Calculated properties

formula, symmetry, case, functional, volume [Å³ per atom], experimental value
Ag2 Ba1 Hf1 S3 Se1, #1, -, rev-vdW-DF2, 25.6, -
Hf2TiPt9, P-3m1, -, DFT-PBEsol, 15.5, -
Pd3 Pt1 Sr2, #166, -, rev-vdW-DF2, 20.1, -
Zr4Ag4Al3Ga, Imm2, -, SevenNet-l3i5 (machine-learned potential), 18.6, -
Li3BaSr2P3, R32, -, PET-OMat-S+D3(BJ) (machine-learned potential), 22.5, -
C2 N1 V3, #71, "(001) biaxial strain, ε = +1.5%", DFT (r2SCAN), 9.0, -
Cu2 Ir2 Pt1, #12, -, mBEEF, 13.1, -
β-SnTe, -, under uniaxial strain of -2.25% in the [001] direction, PET-MAD-S 1.6 (machine-learned potential), 31.9, unstrained SnTe (Fm-3m): volume = 31.11 Å³/atom (diffraction)
Mo1 Pt3 Ru3 Ta1, #187, -, OFR2, 14.6, -
As1 La1 Mn1 O6, #149, -, PET-OMat-S (machine-learned potential), 12.6, -
K3 Rb3 S1 Se3 Te2, #146, -, hybrid DFT (HSE06), 39.8, -
Ag1 Mo3, #10, -, HSE12s, 15.9, -
Cu8 Ir1, #139, under uniaxial strain of +1.5% in the [110] direction, hybrid DFT (HSE06), 12.2, -
In1 La1 N1, #129, -, DFT (r2SCAN), 26.7, -
Cd1 Cu2 Se2 Sn1 Te2, #42, -, DFT (r2SCAN), 27.3, -
Pd3 V1, #69, -, MACE-MPA-0 (machine-learned potential), 14.8, Pd3 V1 (I4/mmm): volume = 14.34 Å³/atom (diffraction)